{"formula": "HfLi2MoO6", "sg": "C2, No. 5", "xc": "MACE-MPA-0 (machine-learned potential)", "V/N [Å3/atom]": 13}
{"formula": "C5Si4Sn", "sg": "R3m, No. 160", "case": "neutral Si vacancy defect (site 2 of 4), 30 atoms/cell", "xc": "DFT (PBEsol)", "remark": "doubtful: the moment doesn't fit the electron count, so bands are partly filled on this k-mesh", "total magnetic moment per cell [μB]": 1.125, "largest atomic spin magnetic moment [μB]": 0.268}
{"formula": "WC-type NbN", "sg": "P-6m2", "case": "(11-20) surface, 8.8 Å film", "xc": "PW91", "remark": "doubtful: it includes the strain energy of another functional's geometry", "surface energy γ [J/m2]": 2.9}
{"formula": "C3NbTaV", "sg": "P3m1, No. 156", "xc": "r2SCAN meta-GGA", "a [angstrom]": 3.107, "lattice constant c [angstrom]": 7.527}
{"formula": "CaMn2O4", "sg": "Fddd", "case": "Ge substituting for Mn, 1 in 8", "xc": "DFT (PBE)", "total magnetic moment per cell [μB]": 5, "largest atomic spin magnetic moment [μB]": 4.346}
{"formula": "CoFe", "case": "thin (001)-oriented layer, ~8 Å thick ({110} of the parent cubic lattice)", "xc": "r2SCAN meta-GGA", "electron work function [eV]": 5.0}
{"formula": "NaCl-type MgSe", "case": "neutral Mg interstitial, supercell of 32 atoms, under selenium-rich conditions", "xc": "r2SCAN meta-GGA", "remark": "doubtful: it includes the strain energy of another functional's geometry", "formation energy E_f [eV]": 7.4}
{"formula": "ZnSiPAs", "sg": "Cc", "case": "(010) surface, 7.7 Å film", "xc": "HSE06@PBE", "theoretical energy gap [eV]": 1.4}
{"formula": "SSe3Sn2", "sg": "P-1, No. 2", "case": "neutral S antisite on the Se site (site 2 of 3), 24 atoms/cell", "xc": "PBE+D3(BJ)", "average displacement of first-nearest-neighbor atoms away from the defect site [angstrom]": -0.021, "largest atomic shift in the host crystal [angstrom]": 0.040}
{"formula": "Be4PdZn", "sg": "F-43m, No. 216", "case": "Ni substitutional on Zn, 1/4 substitution", "xc": "DFT-LDA", "average DOS within approximately ±0.4 eV of the Fermi level [states/eV per atom]": 0.168}
{"formula": "Cu3Au-type MnNi3", "case": "Al substitutional on Ni, 4.17% Al doping", "xc": "DFT (PBEsol)", "a [angstrom]": 3.516, "avg. dopant–NN distance (12 neighbors) [angstrom]": 2.509, "volumetric strain based on volume per atom [%]": 0.953}
{"formula": "Na2O3Zn2", "sg": "P21/c, No. 14", "case": "neutral Zn vacancy defect, 28 atoms/cell", "xc": "r2SCAN meta-GGA", "average displacement of first-nearest-neighbor atoms away from the defect site [angstrom]": 0.282, "largest atomic shift in the host crystal [angstrom]": 0.594}
{"formula": "As4Ga2In3P(11-20) surface", "sg": "R3m, No. 160", "case": "4.2 Å thick film", "xc": "vdW-DF", "valence band maximum below the vacuum level [eV]": 5.2}
{"formula": "Pd3Ru", "sg": "P63/mmc, No. 194", "xc": "DFT (PBEsol)", "average DOS within approximately ±0.4 eV of the Fermi level [states/eV per atom]": 1.479, "near-EF spin polarization [%]": 0.50, "largest atomic spin magnetic moment [μB]": 1.004}
{"formula": "CuSn2Zr(100) surface", "sg": "P4/nmm, No. 129", "case": "4.1 Å thick film", "xc": "DFT (PBEsol)", "mean nearest-neighbor separation [angstrom]": 2.648, "separation of the film's two opposite outermost atomic planes [angstrom]": 3.058, "shortest nearest-neighbor distance [angstrom]": 2.590}
{"formula": "GeSc2SeTe3(010) surface", "sg": "Imm2, No. 44", "case": "8.7 Å thick film", "xc": "r2SCAN meta-GGA", "E_vac − E_CBM [eV]": 4.2}
{"formula": "PbSc2Zn(110) surface", "sg": "P4/mmm, No. 123", "case": "4.9 Å thick film", "xc": "DFT (PBEsol)", "electron work function [eV]": 4.0}
{"formula": "Co4GeSi3", "sg": "R3, No. 146", "case": "In substitutional on Ge, 1/4 substitution", "xc": "DFT (PBE)", "a [angstrom]": 6.347, "lattice constant c [angstrom]": 7.908, "avg. dopant–NN distance (13 neighbors) [angstrom]": 2.665, "volumetric strain based on volume per atom [%]": 2.115}
{"formula": "Li2HCl", "sg": "R-3m", "xc": "PET-MAD-S 1.6 (machine-learned potential)", "arithmetic mean of the Voigt and Reuss shear moduli [GPa]": 14.63, "Hill Young's modulus EH [GPa]": 37.92, "elastic modulus C11 [GPa]": 64.57, "elastic modulus C12 [GPa]": 28.49, "elastic modulus C13 [GPa]": 7.57, "elastic modulus C33 [GPa]": 64.86}
{"formula": "FePtSb", "sg": "P-62m, No. 189", "xc": "DFT (PBE)", "magnetic moment per atom [μB per atom]": 0.9}
{"formula": "CGa2O(11-20) surface", "sg": "P3m1, No. 156", "case": "8.3 Å thick film", "xc": "r2SCAN meta-GGA", "remark": "doubtful: it includes the strain energy of another functional's geometry", "surface energy γ [J/m2]": 1.2}
{"formula": "δ-NW", "sg": "P-6m2, No. 187", "xc": "PET-OMAD-S (machine-learned potential)", "V/N [Å3/atom]": 10, "lab value": "volume 10.23 Å³/atom (diffraction)"}
{"formula": "AsIn2Sb", "sg": "R3m, No. 160", "case": "neutral In vacancy defect (next to 3 As and 1 Sb), 32 atoms/cell", "xc": "DFT (PBEsol)", "average displacement of first-nearest-neighbor atoms away from the defect site [angstrom]": -0.377, "largest atomic shift in the host crystal [angstrom]": 0.865}
{"formula": "N2NbTa", "sg": "P-6m2, No. 187", "xc": "DFT (PBE)", "elastic modulus C13 [GPa]": 166.2, "elastic modulus C33 [GPa]": 632.0, "elastic modulus C44 [GPa]": 200.2}